{"formula": "CuIn3", "sg": "P4/mmm, #123", "xc": "MACE-MPA-0 (machine-learned potential)", "remark": "without LO-TO splitting", "highest optical phonon frequency at Γ [cm^-1]": 121}
{"formula": "indium(III) chloride (InCl3)", "case": "two-dimensional crystal", "xc": "DFT-PBEsol", "remark": "without LO-TO splitting", "highest optical phonon frequency at Γ [cm^-1]": 294}
{"formula": "Ni2CuAg", "sg": "F-43m, #216", "xc": "MACE-MPA-0 (machine-learned potential)", "remark": "without LO-TO splitting", "highest optical phonon frequency at Γ [cm^-1]": 210}
{"formula": "TiPtAl2", "sg": "Fm-3m, #225", "xc": "DFT-PBE", "remark": "without LO-TO splitting", "highest optical phonon frequency at Γ [cm^-1]": 316}
{"formula": "EuLi2Ag3", "sg": "Cmmm, #65", "xc": "SevenNet-0 (machine-learned potential)", "remark": "without LO-TO splitting", "highest optical phonon frequency at Γ [cm^-1]": 378}
{"formula": "kyawthuite (BiSbO4)", "sg": "C2/c", "case": "-1% biaxial strain in the (001) plane", "xc": "DFT-PBEsol", "remark": "without LO-TO splitting", "highest optical phonon frequency at Γ [cm^-1]": 756, "experimental value": "unstrained BiSbO4 (C2/c): highest zone-centre phonon 783 cm⁻¹ (powder, Raman)"}
{"formula": "MgZn2O3", "sg": "I-4m2, #119", "case": "(001) in-plane biaxial strain of +2.4%, no out-of-plane cell relaxation", "xc": "vdW-DF-C09", "remark": "without LO-TO splitting", "highest optical phonon frequency at Γ [cm^-1]": 540}
{"formula": "Sc2AlInN4", "sg": "Pmm2, #25", "xc": "DFT-PBEsol", "remark": "without LO-TO splitting", "highest optical phonon frequency at Γ [cm^-1]": 659}
{"formula": "perovskite strontium molybdate(IV)", "sg": "Pm-3m, #221", "xc": "DFT-PBEsol", "remark": "without LO-TO splitting", "highest optical phonon frequency at Γ [cm^-1]": 632}
{"formula": "AuZn3SbO6", "sg": "R-3c, #167", "xc": "SevenNet-l3i5 (machine-learned potential)", "remark": "without LO-TO splitting", "highest optical phonon frequency at Γ [cm^-1]": 689}
{"formula": "MnRh2Ti", "sg": "Fm-3m", "xc": "PET-OMat-S (machine-learned potential)", "remark": "without LO-TO splitting", "highest optical phonon frequency at Γ [cm^-1]": 221}
{"formula": "K2BiSbTe4", "sg": "C2/m, #12", "xc": "PET-OMat-S (machine-learned potential)", "remark": "without LO-TO splitting", "highest optical phonon frequency at Γ [cm^-1]": 139}
{"formula": "InSbSeTe2", "case": "two-dimensional crystal", "xc": "PET-MAD-S 1.6+D3(BJ) (machine-learned potential)", "remark": "without LO-TO splitting", "highest optical phonon frequency at Γ [cm^-1]": 187}
{"formula": "GaAlN2", "sg": "P3m1", "case": "+0.8% biaxial strain in the (0001) plane", "xc": "DFT-PBEsol", "remark": "without LO-TO splitting", "highest optical phonon frequency at Γ [cm^-1]": 759}
{"formula": "CSi3", "sg": "R3m, #160", "xc": "DFT-PBE", "remark": "without LO-TO splitting", "highest optical phonon frequency at Γ [cm^-1]": 701}
{"formula": "MnCoNi6", "sg": "P4/mmm, #123", "xc": "MACE-MPA-0 (machine-learned potential)", "remark": "without LO-TO splitting", "highest optical phonon frequency at Γ [cm^-1]": 256}